CdI2-type Te2Ti / r2SCAN+rVV10 / B0 31 GPa [experiment: bulk modulus = 28.6 GPa (1T, CdI2-type trigonal, powder, high-pressure synchrotron XRD)]
Na3MoO5 (space group P42/ncm) / r2SCAN+U (remark: the magnetic order is undecided) / net spin moment 0.11 μB/atom
O4ScV (space group No. 63), (1 1 2) surface plane, on: cation / r²SCAN / H2O adsorption energy at a metal or metalloid cation site -0.91 eV / NH3 adsorption energy at a metal or metalloid cation site -0.96 eV / relative energy of adsorption ΔEad(H2O) − ΔEad(NH3) at a surface metal or metalloid ion 0.05 eV
Si2HCl (space group P3m1) / the study of doping limits (r2SCAN+rVV10, against HSE06's band edges) / E_CBM − E_pin for n-type doping 0.13 eV
Be2O5SiSr (space group No. 159) / r²SCAN / B0 150 GPa
AlBe2CuMgO5 (space group No. 160), (11-23) surface plane / r²SCAN (remark: may be polar) / E_surf 1.27 J m-2
Ti3Ni (space group P42/nbc) / r²SCAN / B0 136 GPa
ZnCo2N2 (space group P-3m1) / r²SCAN / modulus of rigidity (G) 72 GPa / Young's modulus E 194 GPa
Ag2Lu5Sb (space group No. 140), (3 1 0) surface plane / r2SCAN+rVV10 / E_surf 1.37 J m-2
Zr4Cu4In3Ge (space group P-43m) / r²SCAN / volume per atom 19.2 Å³ per atom
Al2Cd2Hf8N5 (space group No. 156) / GGA-PBEsol / ΔHf -1.23 eV atom⁻¹
I2Y (space group No. 164) / r2SCAN+rVV10 / B0 21 GPa
BaPb7Zr7TcO24 (space group R3) / r²SCAN / volume per atom 14.3 Å³ per atom
BGe2Li5O8 (space group No. 1) / B3LYP / calculated band-gap energy 6.34 eV
Li2AuSn (space group F-43m) / r²SCAN / ΔHf -0.55 eV atom⁻¹
Cr8MnNi3 (space group No. 12) / r²SCAN / D_calc 7.21 g/cm³ / energy relative to the most stable decomposition products 78 meV atom⁻¹ / cohesion energy 3.75 eV atom⁻¹ / density of states at the Fermi energy 0.37 per eV per atom